Computed values

CuW8 (space group I4/mmm) | r²SCAN | DOS near E_F (about ±0.2 eV) 0.711 states/eV per atom
FeCo3Ni3 (space group P63/m), (0001) in-plane biaxial strain of -3.6% | mTASK | DOS near E_F (about ±0.4 eV) 0.602 states/eV per atom | spin polarisation in the vicinity of the Fermi level -60.01 % | maximum local spin moment 2.930 μB
half-Heusler URhSb | BEEF-vdW | total magnetic moment per atom 0.67 μ_B/atom
YAgTe2 (space group C2/m) | PET-OMAD-S (machine-learned potential) | atomic volume 29.3 A^3/atom
CrIn12 (space group Im-3) | r²SCAN (remark: not the ground state) | enthalpy of formation 0.02 eV/atom
CdSnCl6 (space group P312) | r²SCAN (remark: without LO-TO splitting) | highest Γ-point phonon frequency 312 cm^-1
V2Cu3Ni3 (space group Pmmm) | r²SCAN | spin polarisation in the vicinity of the Fermi level 84.47 % | maximum local spin moment 1.804 μB
BaCo3Cu2 (space group P6/mmm) | TM | enthalpy of formation 0.32 eV/atom
Na4SrAs2 (space group R-3m) | mBEEF | atomic volume 25.2 A^3/atom
Hf2SiNi4Ge4 (space group Immm) | MACE-MPA-0 (machine-learned potential) | lowest zone-centre optic mode frequency (negative when imaginary) -74.44 cm^-1
antifluorite rubidium(I) oxide (space group Fm-3m) | optB88-vdW | atomic volume 26.0 A^3/atom; vs expt.: volume = 25.52 Å³/atom (diffraction)
HfWS2Se2 (space group P-3m1) | HSE (remark: doubtful: it includes the strain energy of another functional's geometry) | enthalpy of formation -0.95 eV/atom
In5GaAlN7 (space group R3m), -1.5% uniaxial strain along [0001], other dimensions held | PBEsol+D3 | calculated band gap 0.73 eV
BeNi2Si (space group P4/mmm) | GGA-PBEsol | elastic tensor component C13 176.0 GPa | elastic tensor component C33 287.7 GPa | elastic tensor component C44 128.2 GPa | polycrystalline Poisson's ratio ν (Hill average) 0.355
InGaAs2 (space group P3m1), +0.8% biaxial strain in the (10-10) plane | PBEsol0 | calculated smallest direct gap 0.955 eV; vs expt.: Ga0.5In0.5As (alloy, F-43m): band gap = 0.72 eV (polycrystal, 300 K, direct, n = 5e16 to 2.5e18 cm-3, photoconductivity)
AuAg2Te2 (space group C2/m), (010) in-plane biaxial strain of +2.4% | HSE | DOS near E_F (about ±0.2 eV) 0.143 states/eV per atom
SrSnS2 (space group R-3m) | HSE (remark: doubtful: it includes the strain energy of another functional's geometry) | ΔE relative to Amm2 44.32 meV per atom
Cu2CdGeS2Se2 (space group C2) | r²SCAN | atomic volume 21.4 A^3/atom
NaSrHgBi (space group F-43m), (001) in-plane biaxial strain of -4.5% | HSE | calculated smallest direct gap 0.487 eV | hole conductivity effective mass (directional harmonic mean) 0.144 m0 | strain-induced change in total energy 26.24 meV per atom | mean in-plane stress σ_∥ (positive = tensile) -3.056 GPa
zirconium nitride iodide, two-dimensional structure | PBEsol+SOC | calculated band gap 1.52 eV
NbPt3 (space group Pm-3m), uniaxial strain ∥ [001]: +1.5% | r²SCAN | DOS near E_F (about ±0.2 eV) 1.289 states/eV per atom | avg. Fermi velocity v_F 2.598 10⁵ m/s | strain-induced change in total energy 2.038 meV per atom | uniaxial stress σ (positive in tension) 2.939 GPa
Co6PdNi (space group Pmm2) | GGA-PBEsol | total magnetic moment per atom 1.35 μ_B/atom
Sr3Sc2O5Te (space group P4/mmm) | HSE | atomic volume 17.4 A^3/atom
Y6Ga2N (space group Fm-3m) | HSE | lowest zone-centre optic mode frequency (negative when imaginary) 28.28 cm^-1